Computed values

Calculations on Br6CdPuRb (space group P-31c) with r2SCAN+U yield a volume of 39.1 Å³/atom.
With r2SCAN, we obtain for MoPd2Zn (space group P4/mmm) a volume of 14.4 Å³/atom.
Calculations on C13H13F2IN2 (space group P-1) with r2SCAN+rVV10 yield a volume of 10.1 Å³/atom.
Calculations on Co2Li3Ni2O8 (space group P-1) with r2SCAN+U yield a volume of 8.8 Å³/atom.
Calculations on Hf2Pt2GaBi (space group I-42d) with r2SCAN yield a volume of 21.0 Å³/atom.
Calculations on Br6InRbZr (space group P-31c) with r2SCAN+rVV10 yield a volume of 37.6 Å³/atom.
Calculations on AuGdMg (space group P-62m) with r2SCAN yield a volume of 23.1 Å³/atom. In the lab, AuGdMg (P-62m) shows a volume of 22.72 Å³/atom (diffraction).
Calculations on AgPI3 (space group P-1) with r2SCAN+rVV10 yield a volume of 36.6 Å³/atom.
With r2SCAN, we obtain for F12Ga3K2Tl (space group R-3m) a volume of 15.3 Å³/atom.
Calculations on BaP (space group C2/m) with r2SCAN+rVV10 yield a volume of 30.5 Å³/atom.
With r2SCAN, we obtain for BiCa2HfO6 (space group R3) a volume of 14.0 Å³/atom.
Calculations on S5Y6 (space group C2/m) with r2SCAN yield a volume of 22.6 Å³/atom.